formula	symmetry	case	method	remark	result	measured
chalcopyrite CuGaSe2	-	-	PBE0	-	calculated electronic band gap 2.0 eV	band gap = 1.68 eV (bulk)
Si	Ia-3	-1% biaxial strain in the (001) plane	SCC-DFTB (tight binding)	-	volume 18 Å³ per atom	unstrained Si (Ia-3): volume = 18.26 Å³/atom (diffraction)
Ca2 O6 Sn1 Ti1	P4/mmm, No. 123	-	PBEsol	-	direction-averaged hole mass mh (harmonic mean) 1.165 m₀	-
As1 In4 N3	Amm2, No. 38	-1% biaxial strain in the (010) plane	PET-OMAD-S (machine-learned potential)	-	energy difference ΔE with respect to the unstrained lattice 1.814 meV/atom; mean biaxial stress (tension positive) -1.542 GPa	-
B1 Cu1 Ga1 Te4	I-4, No. 82	-2% uniaxial strain along [001]	PBE	-	a 5.569 angstrom; c-axis lattice parameter 11.82 angstrom; ρ_calc 5.928 g/cm^3; mean nearest-neighbour distance 2.390 angstrom; distance from tellurium to the closest atom in its first coordination shell 2.297 angstrom; longest Te bond length in the first coordination shell 2.663 angstrom	-
Bi2RuFeO6	R3	-2% biaxial strain in the (0001) plane	PBEsol	-	a 5.506 angstrom; c-axis lattice parameter 13.81 angstrom; ρ_calc 9.216 g/cm^3; mean nearest-neighbour distance 2.054 angstrom; distance from iron to the closest atom in its first coordination shell 1.954 angstrom; longest Fe bond length in the first coordination shell 2.103 angstrom	-
Ag1 As1 Cl1 Fe1	R3m, No. 160	on the lattice of AgNiAsCl	PBEsol	-	mean nearest-neighbour distance 2.391 angstrom; avg. NN distance at the Fe site (6 neighbors) 2.396 angstrom	-
Fe1 Ni3 Pt3 V1	P-4m2, No. 115	-	PET-OMat-S (machine-learned potential)	-	G_VRH 87.07 GPa; Hill-averaged Young's modulus 228.7 GPa; C11 282.5 GPa; C12 166.8 GPa; C13 165.0 GPa; C33 281.4 GPa	-
antiperovskite Rb3AuO	Pm-3m	-	PBEsol	-	volume 33 Å³ per atom	volume = 33.29 Å³/atom (diffraction)
wurtzite ZnS	P63mc	+2% biaxial strain in the (0001) plane	PBE	-	volume 21 Å³ per atom	unstrained ZnS (P63mc): volume = 19.81 Å³/atom (diffraction)
Nb1 S6 Sb1 Sr1	P312, No. 149	-	PBEsol	doubtful	density of electronic states g(E) within roughly 0.2 eV on either side of the Fermi level 0.100 states/eV per atom	-
Ba1 O6 Sr1 Ti2	R3m, No. 160	-	MACE-MPA-0+D3(BJ) (machine-learned potential)	-	volume 13 Å³ per atom	-
La1 Nb1 O4	I41/a, No. 88	+3% biaxial strain in the (001) plane	PBEsol	-	energy difference ΔE with respect to the unstrained lattice 17.72 meV/atom; mean biaxial stress (tension positive) 6.534 GPa	-
Ba2 Hf1 O6 Pb1	P4/mmm, No. 123	-	SevenNet-0 (machine-learned potential)	-	lowest Γ-point phonon frequency excluding acoustic modes (imaginary reported as negative) 69.21 cm-1	-
Sc2InGaN4	Cmmm	-	PBE	-	bulk modulus B0 178 GPa	-
Se4 Ti1 Zr1	-	freestanding sheet, +1.6% biaxial strain in its plane	GFN1-xTB (tight binding)	without LO-TO splitting	highest Γ-point phonon frequency 229 cm-1	-
Si2 Ti1 Zr1	P-6m2, No. 187	-	PET-OMAD-S (machine-learned potential)	-	heat of formation -0.7 eV/atom	-
Hf1 O4 Ti1	I-4m2, No. 119	at 5 GPa	PBEsol	-	calculated lowest direct band-gap energy E_dir 2.579 eV	-
B2 Mg1 S6 Sr2	C2/m, No. 12	-	r2SCAN	doubtful: it includes the strain energy of another functional's geometry	heat of formation -1.4 eV/atom	-
Cu1 Nb1 O6 W1	R3, No. 146	-	PBE	doubtful	direction-averaged hole mass mh (harmonic mean) 3.983 m₀	-
Ga3 In2 N5	C2, No. 5	-2% uniaxial strain along [010]	PBEsol	-	a 10.49 angstrom; unit-cell edge length b 4.603 angstrom; c-axis lattice parameter 7.432 angstrom; ρ_calc 6.607 g/cm^3; mean nearest-neighbour distance 1.988 angstrom; distance from gallium to the closest atom in its first coordination shell 1.945 angstrom	-
Mo1 Si6 W2	C2/m, No. 12	-1.5% biaxial strain in the (001) plane	PET-OMAD-S (machine-learned potential)	-	energy difference ΔE with respect to the unstrained lattice 9.301 meV/atom; mean biaxial stress (tension positive) -7.594 GPa	-
LiPO2	P3m1	-	r2SCAN+D3(BJ)	-	direction-averaged hole mass mh (harmonic mean) 0.540 m₀	-
Mg1 O8 Sn1 V2	Amm2, No. 38	-	PET-OMat-S (machine-learned potential)	-	volume 13 Å³ per atom	-
Al6NAs5	P3m1	-	GFN1-xTB (tight binding)	-	volume 20 Å³ per atom	-
PtMoS4	P-6m2	-	rev-vdW-DF2	-	density of electronic states g(E) within roughly 0.2 eV on either side of the Fermi level 0.502 states/eV per atom	-
Co1 Mn1 Pd1	P3m1, No. 156	-	PBE	doubtful	spin polarization near the Fermi level -19.58 %	-
Zn2SeTe	P3m1	+3% uniaxial strain along [0001]	Stillinger-Weber (force field)	-	lowest Γ-point phonon frequency excluding acoustic modes (imaginary reported as negative) 75.58 cm-1	-
Al2 Ga1 N4 Y1	Pm, No. 6	-	PBEsol	-	electron effective mass 0.26 m₀	-
Ge1 Nb2 Si1 V2	P4mm, No. 99	on the lattice of Hf2V2GeSi	PBEsol	-	mean nearest-neighbour distance 2.609 angstrom; average distance from the Nb site to its first coordination shell 2.908 angstrom	-
monoclinic CoSb2	-	-	PBEsol	-	volume 20 Å³ per atom	-
Hf1 Mo1	Cmmm, No. 65	-	PBEsol	without LO-TO splitting	highest Γ-point phonon frequency 179 cm-1	-